Computed values

Fe4AlCr3O12 (R32) | r2SCAN+U | density: 5.08 g/cm³ | energy above competing phases: 10 meV/atom
ReNi2Ir (I-4m2) | GGA-PBE | volume: 13 Å³ per atom
Ba2Gd2Co4O11 (Pmmm) | r²SCAN | density: 7.31 g/cm³ | energy above competing phases: 70 meV/atom | cohesive energy: 5.54 eV/atom | states at Fermi level: 0.22 per eV per atom
Rb2HgO2 (I4/mmm) | GGA-PBE | volume: 26 Å³ per atom [measured: volume = 24.39 Å³/atom (diffraction)]
Li2Si2O5 (P1) | GGA-PBEsol | volume: 12 Å³ per atom [measured: Li2Si2O5 (Ccc2): volume = 11.23 Å³/atom (293 K, diffraction)]
HfZrN3 (C2/m) | r²SCAN | density: 8.78 g/cm³ | energy above competing phases: 178 meV/atom | cohesive energy: 6.83 eV/atom
NpBi2O6Cl (No. 147), without spin polarization | r2SCAN+rVV10 | density: 7.00 g/cm³ | cohesive energy: 4.64 eV/atom
CuTi2TaS6 (P-31m) | r2SCAN+rVV10 | volume: 18 Å³ per atom
Zn2Ru3La (No. 191) | r²SCAN | net magnetic moment: 0.0 μB per atom
Zr2HgLiTe4 (No. 164) | r²SCAN | net magnetic moment: 0.0 μB per atom
La2O5Te (No. 9) | GGA-PBE | net magnetic moment: 0.0 μB per atom
PtSi4P2 (No. 8) | HSE | formation energy: -0.4 eV per atom
Pd3BrCl5 (No. 2), gap: HSE06, wavelength: 2000, thickness: 500 | an independent-particle absorption spectrum (r2SCAN+rVV10, shifted to HSE06's gap) | calculated height of the onset of absorption above the band gap: 0.51 eV | spread of the onset of absorption between polarisations: 0.18 eV | absorption coefficient at 2000 nm: 0.00 per μm | limiting solar efficiency of a film 500 nm thick: 8.3 % | refractive index at 2000 nm: 2.19 | birefringence at 2000 nm: 0.619
Hf2BiLiS6 (No. 12) | r2SCAN+rVV10 | net magnetic moment: 0.0 μB per atom
Mn2LaBaO6 (No. 148) | r²SCAN | largest atomic moment: 3.75 μB | magnetisation: 0.37 T | lead of parallel spins over the best other order: -37 meV per magnetic atom [measured: Mn2LaBaO6 (A-site ordered perovskite, tetragonal, P4/mmm): saturation moment per atom = 0.6 μB (in 5 T field, magnetization)]
U2Ba2Rb2O9 (No. 5) | r²SCAN | calculated band gap: 2.2 eV
K2O2 (No. 64) | HSE | calculated band gap: 4.0 eV
Fe2KOF5 (No. 123), transition: Néel | r2SCAN linear response, mean field | mean-field Néel temperature by linear response: 1078 K
YCo4P2 (P42/mnm) | r²SCAN | volume: 13 Å³ per atom
PdCuYO4 (No. 15) | GGA-PBE | calculated band gap: 0.0 eV
Mn2CuF6 (No. 9) | r2SCAN+U | formation energy: -2.6 eV per atom
Ta2SrO6 (No. 60) | HSE | calculated least direct gap: 6.00 eV | calculated band gap with spin-orbit coupling: 5.93 eV [measured: Ta2SrO6 (orthorhombic, Pnma): band gap = 4.4 eV; Ta2SrO6 (phase not stated): band gap = 4.4 eV (powder)]
Lu3RbO4F2 (No. 164) | r²SCAN | volume: 15 Å³ per atom
Pb3Te2Br2 (R-3m) | optB86b-vdW | net magnetic moment: 0.0 μB per atom
Mo5La2O2N7 (No. 123) | r²SCAN | volume: 12 Å³ per atom
elpasolite YNaCs2Cl6 | PBE0 | calculated least direct gap: 7.32 eV | density: 3.08 g/cm³ | energy above competing phases: -22 meV/atom
CuCsTe4 (No. 14) | r2SCAN+rVV10 | net magnetic moment: 0.0 μB per atom
GaCr3 (No. 166) | r2SCAN+rVV10 | largest atomic moment: 2.47 μB | magnetisation: 0.00 T | lead of parallel spins over the best other order: -242 meV per magnetic atom
ordered Ga2Se0.5S2.5 (No. 1) | HSE | calculated band gap: 2.9 eV
BeHf2B3 (No. 194) | r²SCAN | formation energy: -0.8 eV per atom
VPd3Hg2Se6 (No. 164) | r²SCAN | largest atomic moment: 1.70 μB | magnetisation: 0.00 T | size of the spin polarisation at Fermi level: 0.0 % | lead of parallel spins over the best other order: -8 meV per magnetic atom
Sn4AuCs3 (No. 59) | GGA-PBE | volume: 45 Å³ per atom